GW (G0W0 from PBE) run on BN (P-6m2), at 3 GPa finished: computed direct band gap = 6.016 eV [measured: BN (hexagonal (layered), P63/mmc): smallest direct gap = 6.42 eV (film, 300 K, photocurrent excitation spectroscopy)]
HSE06 hybrid DFT run on MgB2C2 (P-3m1) finished: computed direct band gap = 3.982 eV
HSE06@PBE run on AlBNP (P3m1), +1% uniaxial strain along [11-20] finished: computed E_gap = 2.06 eV
GLLB-SC run on BeSO4 (I-4), +1.2% biaxial strain in the (001) plane finished: me* = 0.68 m_e
r2SCAN meta-GGA run on CaCAs2 (R-3m) finished: computed direct band gap = 0.920 eV
DFT (PBEsol) run on Ag3Sn (Pm-3m) finished: DOS within ~0.2 eV of EF = 0.317 states/eV per atom, average vF = 11.32 10⁵ m/s, Hill shear modulus = 26.20 GPa, modulus of elasticity (Hill average) = 72.31 GPa, elastic modulus C11 = 125.1 GPa, elastic modulus C12 = 88.17 GPa [measured: Ag3Sn (Pmmn): Young's modulus = 99 GPa (296 K)]
HSEsol run on BeHgS2 (P-4m2) finished: computed direct band gap = 2.101 eV
PET-OMAD-S (machine-learned potential) run on NaCl-type ScAs, +1% biaxial strain in the (001) plane finished: volume per atom = 20.2 Å³ per atom [measured: unstrained ScAs (Fm-3m): volume = 20.39 Å³/atom (diffraction)]
MS2 run on rock-salt BaSe (Fm-3m), +1.5% biaxial strain in the (001) plane finished: volume per atom = 37.3 Å³ per atom [measured: unstrained BaSe (Fm-3m): volume = 35.94 Å³/atom (diffraction)]
HSE06@PBE run on Ga2AlP3 (I-4m2) finished: computed direct band gap = 2.506 eV
DFT (PBE) run on B3 AlP, -1% biaxial strain in the (001) plane finished: volume per atom = 20.6 Å³ per atom
DFT (PBEsol) run on rock-salt SrS (Fm-3m) finished: volume per atom = 26.7 Å³ per atom [measured: volume = 27.27 Å³/atom (diffraction)]
DFT (PBEsol) run on B2AsSb (R3m), +0.75% uniaxial strain along [0001] finished: mean transverse strain ε_trans = -0.091 %
DFT (PBEsol) run on rock-salt TiC (Fm-3m), -0.8% biaxial strain in the (001) plane finished: ab-plane electron-phonon resistivity at 300 K = 11.54 μΩ·cm, c-axis electron-phonon resistivity at 300 K = 12.22 μΩ·cm, λe-ph = 0.192, conduction-electron mean free path at 300 K = 23.34 nm [measured: unstrained TiC (Fm-3m): resistivity = 68.2 μΩ cm; unstrained TiC (NaCl type, Fm-3m): resistivity = 60 μΩ cm]
revTPSS run on TiNi2Ga (Fm-3m), on the lattice of TiNi2Sn finished: net spin moment = 0.00 Bohr magnetons per atom
Stillinger-Weber (force field) run on sphalerite-type CdTe, +0.5% biaxial strain in the (001) plane finished: volume per atom = 34.6 Å³ per atom [measured: unstrained CdTe (F-43m): volume = 34.01 Å³/atom (diffraction)]